orthorhombic SnFeAg2S4 in Fmm2, orthorhombic / PBEsol / volume 21.8 Å³ per atom [experimental value: SnFeAg2S4 (I-42m): volume 22.57 Å³/atom (diffraction)]
orthorhombic SnInAuZr in Pmmm, orthorhombic / MS1 / volume 20.5 Å³ per atom
monoclinic Pb2Ag2BrCl5 in Cm, monoclinic / PBEsol / volume 32.1 Å³ per atom
monoclinic Bi2BaO4 in C2/m, monoclinic, under 1.5 GPa / MACE-MPA-0+D3(BJ) (machine-learned potential) / volume 18.6 Å³ per atom
tetragonal ZnHf in P4/mmm, tetragonal / OFR2 / volume 17.2 Å³ per atom
hexagonal Ni2Lu2Te in P-6m2, hexagonal / PBEsol / volume 20.5 Å³ per atom
orthorhombic AgRbO2 in Cmcm, orthorhombic / PBEsol / volume 21.0 Å³ per atom
NaSbTi2O6 in C2/m / PBEsol / volume 14.6 Å³ per atom